First-principles data

[LDA] MoSeTe (P-3m1), sheet, 3 layers (remark: doubtful): ionization energy = 4.42 eV
[GGA-PBEsol] GeSiW (P4/mmm, No. 123), (110) facet, film thickness 4.6 Å: surface energy = 2.07 J/m²
[PBE0] sodium lithium rhenium oxide NaLi4ReO6 (C2, No. 5): calculated band gap = 4.20 eV
[GGA-PBEsol] titanium platinum silicide TiPtSi2 (Pmn21, No. 31), (100) facet, film thickness 8.1 Å: density of states within about 0.2 eV of the Fermi level = 0.498 states/eV per atom
[GGA-PBE] vanadium nitride V2N (I41/amd, No. 141), (110) facet, film thickness 7.0 Å (remark: doubtful: it includes the strain energy of another functional's geometry): surface energy = 2.77 J/m²
[revPBE] ordered Ga0.5Al0.5P0.5Sb0.5 (P3m1, No. 156), (11-20) facet, film thickness 4.1 Å: electron affinity = 3.71 eV
[PBE+U] olivine AsFeLiO4 (Pnma, No. 62) (remark: not the ground state): largest spin moment on one atom = 3.740 μB
[PET-OMat-S (machine-learned potential)] Sr-Mg compound Sr7Mg (P-6m2, No. 187): shear modulus (Hill average) = 4.75 GPa, Young's modulus (Hill average) = 12.59 GPa, highest zone-centre vibration of the computed cell = 108.2 cm⁻¹, energy of mixing from Sr and Mg in the P63/mmc structure = 40.25 meV/atom, Poisson's ratio (Hill average) = 0.326, longitudinal speed of sound in a polycrystal = 2.636 km/s
[r²SCAN] ordered Sn0.75Si0.25C (P-43m, No. 215): calculated band gap = 1.94 eV
[SCAN] rock-salt PbSe (Fm-3m, No. 225), (110) facet, film thickness 6.6 Å (remark: doubtful: it includes the strain energy of another functional's geometry): surface energy = 0.61 J/m²
[PBE+D3(BJ)] CdI2-type Se2Sn: volume = 25.5 Å³ per atom; vs lab value: volume 25.73 Å³/atom (diffraction)
[r²SCAN] SiGe (I-4m2), neutral Ge vacancy (next to 2 Ge and 2 Si), 30-atom cell, Si-rich: formation energy = 3.52 eV